Computed values

| Crystal | Space group | Case | lab value | Method | Remark | Result |
|---|---|---|---|---|---|---|
| reaction Mo((CH3)3CN)2(CH3)Cl* → Mo((CH3)3CN)2Cl* + CH3* on Mo(110) | - | - | - | harmonic transition-state theory on RPBE//rev-vdW-DF2 | further bonds break past the saddle | log10 of the reverse reaction rate per site in s⁻¹ at unit coverages and 300 °C 4.7 |
| ZrB$_2$ | #191 | Mo at an interstitial site ($\mathrm{Mo_{i}}$) | - | RPBE on r2SCAN geometries | not checked against measurements; may not be converged with the cell's size; it pushes an atom of B off its site | Mo defect formation energy (reference: elemental bulk Mo) 11.66 eV |
| amorphous In-Ga-Zn-O (In:Ga:Zn = 1:3:2) | - | O atom (bonded to 2 In and 2 Ga; 3.56 Å from the defect) at an O vacancy holding one H (charge +1; as H on metal; the missing O was bonded to 2 In, 1 Ga and 1 Zn; nearest metals In at 2.1 Å, In at 2.2 Å, Ga at 2.2 Å, Zn at 2.6 Å and Zn at 3.6 Å) | - | DFT-r2SCAN | not checked against measurements; a learned potential made the glass; without the cell's charged background, about 0.2 eV higher per unit of positive charge; with the core hole its sign may differ | initial-state contribution to the O 1s binding energy shift from the average over O atoms in the defect-free film 0.53 eV; initial-state ΔBE(O 1s) vs. the same atom without the defect 0.12 eV |
| unsupported (110) nanosheet comprising 6 cationic layers of t-Hf$_{0.5}$Zr$_{0.5}$O$_2$ (P42/nmc) | - | planes indexed in a 3.6 × 3.6 × 5.2 Å lattice, alternating hafnium and zirconium planes, NH replacing oxygen at 2 site(s) per 26 Å² on each face | - | HSE06 on r2SCAN+rVV10 geometries | not checked against measurements; it may have no barrier to the lower form; sensitive to the arrangement of H; only metastable | magnitude of the vacuum-level offset between the two faces 0.00 eV; IP − IP_bare (each from the bulk valence band edge and averaged over both faces) -2.20 eV |
| 3-hexyne adsorbed on α-cristobalite SiO2(101) with 2.4 OSiMe3 and 2.4 OH per nm² | - | not dissociated, surface concentration 0.61E14 cm-2 | - | r2SCAN+rVV10 | distant slab atoms move, so it may depend on the cell's size; one of several forms of this termination; at best metastable, as a reacted form is lower in r2SCAN+rVV10 | net Bader charge of the adsorbate 0.03 e; adsorption-induced change in vacuum level, ΔE$_{vac}$ -0.12 eV |
| Zn-Si co-doped wurtzite AlN with 8.33% Zn and 8.33% Si on the cation sites | - | (0001) growth plane, 0% biaxial strain, disorder represented by a single quasi-random Al$_{40}$Zn$_4$Si$_4$N$_{48}$ supercell | - | r2SCAN+rVV10 | - | volume per cation 20.77 Å³; c/a axial ratio 1.609; mean internal coordinate u 0.3806; average biaxial film stress σ$_f$ (compressive negative) 0.0 GPa |
| elementary step WBr* + H* → W* + HBr* on tetragonal WSi$_2$(112) with Si termination | - | - | - | RPBE//rev-vdW-DF2 | this method puts whole depositions too far uphill | ΔE$_{rxn}$ (species adsorbed separately) 2.91 eV |
| splitting of a free IrOBr$_4$ molecule into neutral IrOBr$_3$ and Br fragments | - | - | - | ωB97M-V//ωB97X-D3(BJ) | not checked against measurements | ΔE$_{diss}$(0 K) 0.75 eV |
| β-Ga$_2$O$_3$ | #12 | Al on the Ga site adjacent to interstitial O ($\mathrm{Al_{Ga}}$–$\mathrm{O_{i}}$), charge 0, on the Ga site with 6 O at 1.94 to 2.07 Å and the O site with 3 Ga at 1.84 to 1.94 Å, atom: O with 1 O at 1.46 Å and 1 Ga at 1.92 Å, part of the defect | - | HSE06 ΔSCF on r2SCAN geometries | such values missed their lab check | ΔE$_B$(O 1s) relative to the perfect-crystal O site average 1.22 eV |
| aqueous conversion of [Fe(OH)2(H2O)3] (distorted trigonal bipyramidal, quintet) to [Fe(OH)2(H2O)2] (tetrahedral, quintet) | - | equation balanced using liquid H2O | - | ωB97M-V/SMD//B3LYP-D4 with no outer waters | not checked against measurements | change in standard Gibbs free energy at 25 °C -2.0 kJ/mol |
| reaction Al(Me-amd)* → Al* + Me-amd* on Al/Ir-terminated IrAl(110) | - | Me-amd: N,N'-dimethylacetamidinate | - | harmonic transition-state theory on r2SCAN+rVV10//rev-vdW-DF2 | the same calculation in rev-vdW-DF2 missed its lab check on barriers; the saddle has no imaginary mode on a rigid slab; DFT didn't follow the whole path | log10 of the rate constant of the forward reaction in s⁻¹ at 200 °C -3.8; log10 of the rate constant of the forward reaction in s⁻¹ at 300 °C -1.3; log10 of the rate constant of the forward reaction in s⁻¹ at 400 °C 0.5; log10 of the reverse reaction rate per site in s⁻¹ at unit coverages and 300 °C 9.5 |
| LaOs$_4$As$_{12}$ | #204 | - | a = 8.542 Å (single crystal, 295 K, single-crystal X-ray diffraction) | DFT-r2SCAN | - | a 8.577 angstrom |
| a-InGaZnO$_4$ (cooling rate 270 K/ps) | - | O atom (bonded to 2 In, 1 Ga and 1 Zn; 2.85 Å from the defect) at an O vacancy (charge 0; the missing O was bonded to 2 In and 2 Zn; nearest metals Zn at 1.5 Å, Zn at 1.9 Å, In at 1.9 Å, In at 2.4 Å and Ga at 3.5 Å) | - | HSE06 on r2SCAN geometries | such values missed their lab check; a learned potential made the glass | ¹⁷O C_Q -1.74 MHz |
| AlCl₃ on GaN(101̄0) with each top-layer Ga capped by one F and each top-layer N by one H | - | coverage 1.01 per nm², reacted: split into AlFCl2 (with F from the surface, on F) and Cl (on Ga), 1 Al-Cl bond opened | - | ωB97M-V//r2SCAN+rVV10 | not checked against measurements; counts from the monomer, though the vapour can be largely dimers; other products may be lower | E$_{ads}$ for reactive adsorption from the gas phase (negative if exothermic) -2.41 eV |
| CH$_3$OH_ads → CH$_3$O_ads + H_ads on silicon-terminated TaSi$_2$(10$\bar{1}$2) | - | - | - | RPBE//rev-vdW-DF2 | not checked against measurements | ΔE$_{rxn}$ (species adsorbed separately) -0.90 eV |
| Co + W system (two neutral atoms in free space) | - | lowest-energy electronic state found | - | scalar-relativistic r2SCAN | - | splitting between the two lowest-energy electron configurations found (R = 0.4 Å) 0.01 eV; splitting between the two lowest-energy electron configurations found (R = 0.45 Å) 0.08 eV; splitting between the two lowest-energy electron configurations found (R = 0.5 Å) 0.43 eV; splitting between the two lowest-energy electron configurations found (R = 0.6 Å) 0.86 eV; splitting between the two lowest-energy electron configurations found (R = 0.7 Å) 0.01 eV; splitting between the two lowest-energy electron configurations found (R = 0.8 Å) 0.35 eV |
| amorphous In-Ga-Zn oxide (In:Ga:Zn = 1:1:2) | - | O atom (bonded to 1 Ga and 2 Zn; 3.03 Å from the defect) at an O vacancy holding one H (charge +1; as H on metal; the missing O was bonded to 1 In, 1 Ga and 1 Zn; nearest metals Ga at 1.6 Å, In at 2.1 Å, Zn at 2.4 Å, Zn at 3.2 Å and Zn at 3.3 Å) | - | DFT-r2SCAN | not checked against measurements; a learned potential made the glass; without the cell's charged background, about 0.2 eV higher per unit of positive charge; with the core hole its sign may differ | initial-state contribution to the O 1s binding energy shift from the average over O atoms in the defect-free film -0.16 eV; initial-state ΔBE(O 1s) vs. the same atom without the defect 0.12 eV |
| hydroxylated m-ZrO$_2$($\bar{1}$11) (4.5 bridging OH nm⁻²) | - | reaction O-HfCl3* + H2O → O-HfCl2(OH)* + HCl (co-reactant's ligand exchange; following O-H* + HfCl4 → O-HfCl3* + HCl; the grafted Hf is bonded to two O and one OH of the surface), in-plane supercell area 1.33 nm² | - | r2SCAN+rVV10 | not checked against measurements | adsorption energy of the reactant before it reacts (negative values mean binding) -1.41 eV; energy of the separated products relative to the separated reactants 0.47 eV; reaction energy at the most stable site found, from separated reactants to separated products 0.07 eV |
| amorphous In-Ga-Zn-O (In:Ga:Zn = 3:1:2) | - | O atom (bonded to 1 In, 1 Ga and 1 Zn; 3.35 Å from the defect) at interstitial H (charge -1; as a hydroxyl; nearest metals Ga at 2.4 Å, In at 2.6 Å, In at 2.7 Å, Zn at 3.3 Å and In at 3.6 Å) | - | HSE06 on r2SCAN geometries | such values missed their lab check; a learned potential made the glass; it may ionize in a larger cell; metals trap two of the electrons, and in HSE06 such forms are almost never as stable as charge +1 | ¹⁷O C_Q 5.27 MHz |
| ZrSiO4 | I41/amd | N on O's site, charge 0, spin 1/2, about Cs symmetry, nucleus: O with 1 Si at 1.63 Å and 2 Zr at 2.13 to 2.27 Å, 3.07 Å from the atom with the most spin, mean of 2 alike | - | DFT-HSE06 | - | a$_{iso}$(¹⁷O) -1.70 MHz; b(¹⁷O) in A∥ = a + 2b -1.52 MHz; oxygen-17 quadrupole coupling constant (QCC) -2.70 MHz; EFG asymmetry (V$_{xx}$ − V$_{yy}$)/V$_{zz}$ 0.80; site spin magnetisation (Voronoi-cell integration) 0.009 electrons; spin-up minus spin-down p occupation in the atom's PAW sphere 0.007 electrons |
| surface reaction SiCl$_3$_ads → SiCl$_2$_ads + Cl_ads on NiSi(010) terminated by both Ni and Si atoms (axis convention b < a < c) | - | - | - | harmonic transition-state theory on r2SCAN+rVV10//rev-vdW-DF2 | the same calculation in rev-vdW-DF2 missed its lab check on barriers | log10 of the rate constant of the forward reaction in s⁻¹ at 200 °C 10.9; log10 of the rate constant of the forward reaction in s⁻¹ at 300 °C 11.1; log10 of the rate constant of the forward reaction in s⁻¹ at 400 °C 11.2; log10 of the reverse reaction rate per site in s⁻¹ at unit coverages and 300 °C 3.4 |
| zinc-blende GaP | F-43m | interstitial P, charge 0, spin 1/2, about Cs symmetry, nucleus: P with 4 Ga at 2.36 to 2.39 Å, 3.12 Å from the atom with the most spin, mean of 2 alike | - | PBEsol on HSE06 geometries | the isotropic part lacks core polarization; in a test radical the isotropic part was over 25% off the all-electron value | isotropic hfcc a(³¹P) 118 MHz; ³¹P anisotropic hyperfine coupling constant b (A∥ = a + 2b) 7.23 MHz |
| fluorinated bixbyite In2O3(111), with 3.4 F per nm² | - | reaction In* + 3 F* + 2 HCOOH(g) → In vacancy + InF(HCOO)2(g) + 2 HF(g) at a top In atom (originally bonded to 3 O and 3 F), 1.78 nm² cell | - | rev-vdW-DF2//r2SCAN+rVV10 | r2SCAN+rVV10 missed its lab check on which materials etch | energy of the overall reaction per atom removed 4.58 eV |
| HfO$_2$:(La,Mo) in the polar Pca2₁ phase, on 6.25% and 3.12% of cation sites respectively | - | all stresses relaxed to zero, one SQS model Hf$_{29}$La$_2$MoO$_{64}$, homogeneous (not domain-wall) switching with polar and spacer layers swapped | - | HSE06 on r2SCAN+rVV10 geometries | not checked against measurements; may be too low, as this method's own top may lie elsewhere; another path to the same state is lower | polarization switching barrier 34.0 meV per formula unit |